DFT results

At the DFT-PBE level, AuAg2In intermetallic [#225] (at 12 GPa) shows a unit cell dimension a of 6.505 Å, a ρ of 12.73 g/cm^3, a ⟨d_NN⟩ of 2.817 Å, a shortest bond length from Ag to its first coordination sphere of 2.817 Å, a distance from Ag to its farthest first-shell neighbor of 2.817 Å and a change in cell volume of -9.592 %.

At the DFT-PBEsol level, V2Se5 (vanadium selenide) [#139] (at 6 GPa) (remark: doubtful: the average over energy may be far from the value at the Fermi level itself, and can even change the other way) shows a DOS within ~0.2 eV of E_F of 0.712 states/eV per atom.

At the DFT-PBE level, L12 Pt3Mn [Pm-3m] (spins ferromagnetic) shows a net magnetization of 1.1 μB/atom. Experiment gives Pt3Mn (Cu3Au type, Pm-3m) a saturation moment per atom of 1.03 μB (77 K).

At the DFT (LDA) level, ScCd3C (scandium cadmium carbide) [#221] (on the lattice of ScAg3C) (remark: doubtful) shows a bulk modulus of 186 GPa.

At the SevenNet-l3i5 (machine-learned potential) level, La2CoO4 (lanthanum cobalt oxide) [#139] (+2% biaxial strain in the (001) plane) shows a strain energy E_s of 5.867 meV per atom and an average in-plane stress (tensile positive) of 3.435 GPa.

According to DFT (LDA), ScAl3N4 [P-43m] has an atomic volume of 11 Å3/atom.

At the DFT-PBE level, TaSi (tantalum silicide) [#65] shows a DOS within ~0.2 eV of E_F of 0.398 states/eV per atom, an average Fermi velocity of 8.457 10⁵ m/s, a Voigt–Reuss–Hill shear modulus of 88.67 GPa, a Young's modulus (Voigt–Reuss–Hill average) of 228.2 GPa, an isotropic Poisson ratio (VRH) of 0.287 and an isotropic aggregate V_P of 5.210 km s⁻¹.

According to DFT-PBE, K2BaSi4 (potassium barium silicide) [#46] (+0.75% biaxial strain in the (001) plane) has an atomic volume of 31 Å3/atom.

According to DFT-PBEsol, Ruddlesden–Popper K2NiF4 has an atomic volume of 15 Å3/atom. When K2NiF4 (I4/mmm) is measured, the volume is 15.06 Å³/atom (diffraction).

According to DFT-PBE, Na8MnP4 (sodium manganese phosphide) [#227] has a net magnetization of 0.0 μB/atom.

At the r2SCAN+D3(BJ) level, WNb2ReS8 (tungsten niobium rhenium sulfide) [#25] (-2% biaxial strain in the (001) plane) shows a calculated E_gap of 0.0 eV.

According to vdW-DF-C09, ordered Ta0.5Nb0.5N [#187] has a min. optical phonon freq. at Γ (imag. as negative) of 151.9 cm-1.

According to rev-vdW-DF2, B2NSb [P-6m2] has a formation energy per atom of 1.6 eV per atom.

According to GW (G0W0@PBEsol), MgZn3O4 [Pmm2] (+1.5% biaxial strain in the (001) plane) has a calculated E_gap of 2.3 eV. When MgZn3O4 (alloy, P63mc) is measured, the band gap is 3.83 eV (film, optical absorption).

According to RPBE, NaAgO (sodium silver oxide) [#139] (remark: doubtful: it includes the strain energy of another functional's geometry) has a formation energy per atom of -0.8 eV per atom.

According to HSE06@PBE, Mg5ZnO6 [P2/m] has a calculated E_gap of 5.6 eV.

According to PBE+D3(BJ), ordered SnS1.25Se0.75 [#6] has an atomic volume of 24 Å3/atom.

According to DFT-PBEsol, ordered Ge2.5Si0.5N4 [#82] (+1% biaxial strain in the (001) plane, other dimensions held) has a ⟨d_NN⟩ of 1.824 Å, a shortest bond length from Si to its first coordination sphere of 1.770 Å and a distance from Si to its farthest first-shell neighbor of 1.770 Å.

At the SevenNet-l3i5 (machine-learned potential) level, Sc2LuAlO6 (scandium lutetium aluminum oxide) [#146] shows a Voigt–Reuss–Hill shear modulus of 79.62 GPa, a Young's modulus (Voigt–Reuss–Hill average) of 206.3 GPa, a second-order elastic constant C11 of 311.2 GPa, a second-order elastic constant C12 of 151.0 GPa, a second-order elastic constant C13 of 99.20 GPa and a second-order elastic constant C33 of 227.2 GPa.

According to DFT-PBEsol, SiZrO4 [#65] has an atomic volume of 10 Å3/atom. Experimentally, SiZrO4 (I41/amd) has a volume of 10.99 Å³/atom (diffraction).

According to PET-OMAD-S (machine-learned potential), BaTaTe3 (barium tantalum telluride) [#194] has a formation energy per atom of -0.8 eV per atom.

According to DFT-PBEsol, BaPd2Sb2 (barium palladium antimonide) [#123] (+2% biaxial strain in the (001) plane, other dimensions held) has a min. optical phonon freq. at Γ (imag. as negative) of 43.89 cm-1.

At the DFT-HSE06 level, a nanosheet of MgNiCl4 (magnesium nickel chloride) shows an E_vac − E_VBM of 8.4 eV.

At the HSE03 level, 4H-SiC [#186] (-2% uniaxial strain along [11-20]) shows a calculated smallest valence-to-conduction band gap at the same k-point of 4.015 eV. Experiment gives unstrained SiC (cubic, F-43m) a smallest direct gap of 6.0 eV (300 K).

According to DFT-PBEsol, RuCo2NiSi8 (ruthenium cobalt nickel silicide) [#12] (remark: doubtful: it includes the strain energy of another functional's geometry) has a formation energy per atom of -0.5 eV per atom.

At the PW91 level, AuBe5-type HfNi5 (at 10 GPa) shows a DOS within ~0.2 eV of E_F of 1.081 states/eV per atom, a spin polarization P close to the Fermi level of -17.44 % and a largest local spin magnetic moment μ_spin of 0.209 μB.

According to PET-OMat-S (machine-learned potential), ordered CuFeAs0.5Sb0.5 [#99] has a Voigt–Reuss–Hill shear modulus of 38.26 GPa, a Young's modulus (Voigt–Reuss–Hill average) of 101.0 GPa, a second-order elastic constant C11 of 142.8 GPa, a second-order elastic constant C12 of 93.06 GPa, a second-order elastic constant C13 of 50.88 GPa and a second-order elastic constant C33 of 167.0 GPa.

According to DFT-r2SCAN, TaCrTiC (tantalum chromium titanium carbide) [#164] (at 15 GPa) has a unit cell dimension a of 2.922 Å, a unit cell dimension c of 13.47 Å, a ρ of 9.766 g/cm^3, a ⟨d_NN⟩ of 2.209 Å and a mean distance d_avg of the 12 nearest atoms from the Ti site of 2.846 Å.

At the HSE06@PBE level, a sheet of Ga4N3Cl3 (remark: doubtful) shows a conduction band minimum below the vacuum level of 3.8 eV.

At the DFT-PBEsol level, CuAlTi2O6 (copper aluminum titanium oxide) [#146] (+1.2% biaxial strain in the (0001) plane) (remark: doubtful) shows an average high-frequency dielectric constant of 9.078 and a long-wavelength index of refraction (isotropic average) of 3.013.

At the PBE+U level, K6TiCrO7 (potassium titanium chromium oxide) [#7] shows a net magnetization of 0.1 μB/atom.

At the HSEsol level, NaBiTi2O6 (sodium bismuth titanium oxide) [#146] (at 4 GPa) shows a calculated E_gap of 3.8 eV. As measured, NaBiTi2O6 (alloy, R3c) at ambient pressure has a band gap of 3.26 eV (diffuse reflectance).